Simulation summary

We ran PBEsol on NiPdSi (P-62m) (+3% [0001] uniaxial strain) (remark: doubtful) and found that its E_strain is 2.411 meV atom⁻¹.

We ran rSCAN on β-Co and found that its total magnetic moment per atom is 1.83 μ_B/atom. Experiment gives it a saturation moment per atom of 1.753 μB (fcc, 0 K).

We ran PBE on FeGaO6Sb2 (R3) (-1.5% biaxial strain parallel to (0001)) and found that its total magnetic moment per atom is 0.50 μ_B/atom.

When CoIn3Lu2 (P6_3/mmc) (+2.4% strain along the [0001] axis, no transverse cell relaxation) is calculated with PBEsol, the average nearest-neighbor distance is 2.896 angstrom, the minimum first-shell coordination distance d_min of In is 2.756 angstrom and the distance from In to its farthest first-shell neighbor is 3.355 angstrom.

When half-Heusler HfNiSi (+2.25% strain along the [001] axis, no transverse cell relaxation) is calculated with GW (G₀W₀@PBEsol), the theoretical smallest direct gap is 1.776 eV.

When ordered Ga1.5Al0.5BN3 (Amm2) is calculated with LDA, the theoretical smallest direct gap is 1.812 eV.

We ran PBE on PdSeTe (P2_1/c) (+1.6% [001] uniaxial strain) and found that its distance from Te to its farthest first-shell neighbor is 2.834 angstrom and its mean ε_trans is -0.839 %.

When 1T-PdSe2 (pressurized to 3 GPa) is calculated with optB88-vdW (remark: doubtful), the Fermi velocity averaged over the Fermi surface is 5.279 10⁵ m/s.

When ordered Ga0.5Al0.5BN2 (P3m1) is calculated with PET-MAD-S 1.6 (machine-learned potential), the lowest zone-center optical phonon frequency (negative if imaginary) is 78.53 cm⁻¹.

We ran vdW-DF-cx on Mo2PtTe8Ti (Pmm2) (remark: doubtful: it includes the strain energy of another functional's geometry) and found that its enthalpy of formation is -0.22 eV/atom.

When LiAuF6 (R-3) (+1.6% biaxial strain in the (0001) plane, other dimensions held) is calculated with HSE06@PBE, the theoretical energy band gap is 4.38 eV.

When rock salt CsF is calculated with LDA, the theoretical smallest direct gap is 5.950 eV.

When C3GeSi4 (R3m) is calculated with r2SCAN+rVV10, the mean density of states in a window of roughly ±0.2 eV centred on E_F is 0.200 states/eV per atom.

When AsMoP (Cm) is calculated with rSCAN (remark: doubtful: it includes the strain energy of another functional's geometry), the enthalpy of formation is -0.38 eV/atom.

We ran SevenNet-0 (machine-learned potential) on Ni8GeSi7 (Pm) and found that its cell volume per atom is 12.4 A^3/atom.

When CoFeNi2 (Pmm2) is calculated with MACE-MPA-0 (machine-learned potential), the G_VRH is 93.94 GPa and the Young's modulus (Voigt–Reuss–Hill average) is 242.7 GPa.

We ran PBE on Ga4Al2P3Sb3 (P-4m2) (P-4m2 order with 44% unlike pairs) and found that its theoretical energy band gap is 0.26 eV.

We ran MACE-MPA-0 (machine-learned potential) on AlBaCdSi2 (P3m1) and found that its lowest zone-center optical phonon frequency (negative if imaginary) is 66.97 cm⁻¹.

When AsClCuIn (I2_12_12_1) (+2.4% biaxial strain parallel to (001)) is calculated with PBEsol, the distance from Cu to its farthest first-shell neighbor is 2.452 angstrom and the (001) out-of-plane strain is -3.698 %.

When ReO3-type O3W (-0.75% biaxial strain parallel to (110)) is calculated with PBEsol (remark: doubtful), the lowest zone-center optical phonon frequency (negative if imaginary) is -309.1 cm⁻¹.

When AgAu2 (Cmcm) (-1% biaxial strain in the (001) plane) is calculated with EAM (force field), the cell volume per atom is 16.7 A^3/atom.

We ran PET-OMat-S (machine-learned potential) on Co2NiRuSi8 (R3m) (+0.75% biaxial strain parallel to (0001)) and found that its cell volume per atom is 13.6 A^3/atom.

We ran PBE+D3 on Li16N8OSb2 (R-3) (pressurized to 6 GPa) and found that its harmonic average of the effective mass of holes over crystal directions is 0.852 m_e.

When ordered Sc0.8In0.2N (R-3m) (-2% biaxial strain parallel to (0001)) is calculated with WC (remark: doubtful: the gap is so narrow that the bands may be inverted), the harmonic average of the effective mass of holes over crystal directions is 0.378 m_e.

When CuAlTi2O6 (R3) (-3% uniaxial strain along [1-100], other dimensions held) is calculated with MACE-MPA-0+D3(BJ) (machine-learned potential), the lowest zone-center optical phonon frequency (negative if imaginary) is 89.05 cm⁻¹.

We ran GW (G₀W₀@PBE) on wurtzite GaP (P63mc) and found that its theoretical smallest direct gap is 1.910 eV. Measurements on GaP (P63mc) find a band gap of 2.19 eV (nanostructure, film, 10 K, photoluminescence excitation).

When monoclinic O2Zr (+0.8% biaxial strain parallel to (010)) is calculated with PBEsol, the cell length a is 5.169 angstrom, the b is 5.177 angstrom, the lattice constant c is 5.338 angstrom, the ρ is 5.811 g/cm3, the average nearest-neighbor distance is 2.080 angstrom and the minimum first-shell coordination distance d_min of Zr is 2.044 angstrom. In experiments on O2Zr (P21/c), a = 5.151, b = 5.212, c = 5.317 Å (high-resolution neutron powder diffraction, on the paper's own axes). In experiments on unstrained O2Zr (α, P21/c), the density is 5.68 g/cm³.

When O6RuSnSr2 (C2/m) (+3% [001] uniaxial strain) is calculated with PBE, the mean density of states in a window of roughly ±0.2 eV centred on E_F is 0.502 states/eV per atom, the spin polarization near the Fermi level is -99.75 %, the maximum spin magnetic moment on a single atom is 1.397 Bohr magnetons, the E_strain is 6.995 meV atom⁻¹ and the longitudinal stress in uniaxial tension (+) or compression (−) is 5.897 GPa.

We ran LDA on ordered CdS0.25Se0.75 (Pmm2) (remark: doubtful) and found that its mean density of states in a window of roughly ±0.2 eV centred on E_F is 0.083 states/eV per atom.

When KO6Sn2Y (Amm2) is calculated with MACE-MPA-0+D3(BJ) (machine-learned potential), the enthalpy of formation is -2.30 eV/atom.

When ordered Sc0.25In0.25Al0.5N (P1) (ordered, space group P1, 56% unlike pairs) is calculated with PET-MAD-S 1.6 (machine-learned potential), the energy per atom referenced to the Pm atomic arrangement is -6.759 meV atom⁻¹.

When a sheet of Se2W (lattice fixed to that of WS2) is calculated with PBEsol, the IP is 4.99 eV.